| compound | symmetry | theory | remark | volume [Å³/atom] | expt. |
|---|---|---|---|---|---|
| In2AlGaS4 | I-42m | PET-MAD-S 1.6 (machine-learned potential) | - | 23.1 | - |
| In2O | P63mc | HSE | - | 20.4 | - |
| AlGa2Mn6V3 | Immm | GGA-PBEsol | doubtful | 11.8 | - |
| HfO8PbSr4 | P2/m | HSE | - | 15.2 | - |
| Ba2SnO4 | Fddd | r²SCAN+rVV10 | - | 19.9 | Ba2SnO4 (I4/mmm): volume 16.17 Å³/atom (diffraction) |
| CaCuAl | P-6m2 | GGA-PBEsol | - | 20.7 | - |
| Bi2O3 | R-3c | GGA-PBEsol | - | 15.9 | Bi2O3 (P-421c): volume 16.91 Å³/atom (diffraction) |
| BaGaIrTi | F-43m | DFT-LDA | - | 18.5 | - |